Simulation summary

- Cu1 Ga5 Se8 (No. 5): r2SCAN+rVV10 calculated E_gap 0.71 eV
- Br4 O1 Rb6 (No. 167): HSE06 calculated E_gap 2.86 eV
- As7 In24 Ir1 Se24 (No. 8): HSE06 calculated E_gap 1.14 eV
- Ag2 Pb1 Se2 (No. 164): rev-vdW-DF2 calculated E_gap 0.24 eV
- CuCd2AlTe4 (I-42m): DD-r2SCANH with spin-orbit coupling calculated E_gap 1.75 eV
- Ga1 Zr1 (No. 63): r²SCAN calculated E_gap 0.00 eV
- SrAl2O4 (P21): G0W0 with spin-orbit coupling calculated E_gap 7.33 eV [measured: band gap = 6.5 eV]
- Al1 Ba1 La1 O4 (No. 19): DD-RSH-CAM with spin-orbit coupling calculated E_gap 7.44 eV
- Bi2MgO6 (P42/mnm): HSE06 calculated E_gap 1.04 eV [measured: optical gap = 1.8 eV (diffuse reflectance)]
- C2 Co1 Na2 O6 (No. 148): r2SCAN+rVV10 calculated E_gap 1.72 eV
- Mg1 O2 V1 (No. 141): r2SCAN+U calculated E_gap 2.06 eV
- O32 Pd1 Sn7 W8 (No. 5): r²SCAN calculated E_gap 1.07 eV
- CaBi2Se4 (R-3m): HSE06 calculated E_gap 1.31 eV
- Bi16RhGe16Te47 (P1): r2SCAN+rVV10 calculated E_gap 0.00 eV
- In1 Te3 Y1 (No. 36): HSE06 calculated E_gap 1.39 eV
- Cd1 Ga8 O48 Se16 Sr3 (No. 1): HSE06 calculated E_gap 5.22 eV
- Al1 As3 Ba3 (No. 64): HSE06 calculated E_gap 1.25 eV
- Ga1 Ge1 Se1 (No. 166): evGW0 calculated E_gap 1.26 eV
- ZnWN2 (P63/mmc): HSE06+D3 calculated E_gap 1.04 eV
- MgHgS2 (P-4m2): HSE06 calculated E_gap 2.09 eV
- Cd15 Hg16 O16 Se16 Tc1 (No. 1): HSE06 calculated E_gap 0.00 eV
- Hg3 Mg8 Se12 Sn1 (No. 1): HSEsol calculated E_gap 1.20 eV
- Be1 F4 Li1 Na1 (No. 62): HSE06 calculated E_gap 9.97 eV
- Ga4 In2 O9 (No. 165): HSE06 calculated E_gap 3.71 eV
- S1 Se1 Zr1 (No. 156): HSE06 calculated E_gap 1.35 eV [measured: S1 Se1 Zr1 (alloy, P-3m1): band gap = 1.32 eV (optical absorption)]
- Au6 Rb3 Se5 Tl1 (No. 157): G0W0 with spin-orbit coupling calculated E_gap 3.25 eV
- Fe5 Ir7 (No. 65): r²SCAN calculated E_gap 0.00 eV
- Ag1 Cd1 Cu1 Ge1 Se4 (No. 82): HSE06+D3 calculated E_gap 0.95 eV
- Ti1 Zn4 (No. 87), spin-paired calculation: r²SCAN calculated E_gap 0.00 eV
- RhTe2 (Pa-3): r2SCAN+rVV10 calculated E_gap 0.00 eV [measured: band gap = 0 eV (a metal, no gap)]
- KMg5Sn2 (R-3m): r²SCAN calculated E_gap 0.00 eV
- Pt1 Se1 Sn1 (No. 198): HSE06 calculated E_gap 0.77 eV